DFT results

Crystal  Symmetry  expt.  Functional  Result
GaGeO3  P-31m  -  HSE06  computed minimum vertical gap between the valence and conduction bands 4.00 eV; density ρ 5.08 g/cm³; signed distance to the hull of all other phases (positive above) 33 meV atom⁻¹
chalcopyrite CuGaTe2  -  band gap 1.2 eV  HSE06  computed minimum vertical gap between the valence and conduction bands 1.39 eV
CaAl2O4  P6322  CaAl2O4 (P21/c): density 2.98 g/cm³  HSE06  computed minimum vertical gap between the valence and conduction bands 5.08 eV; density ρ 2.81 g/cm³; signed distance to the hull of all other phases (positive above) 127 meV atom⁻¹
CdGeAsP  I2_12_12_1  -  HSE06  computed minimum vertical gap between the valence and conduction bands 1.13 eV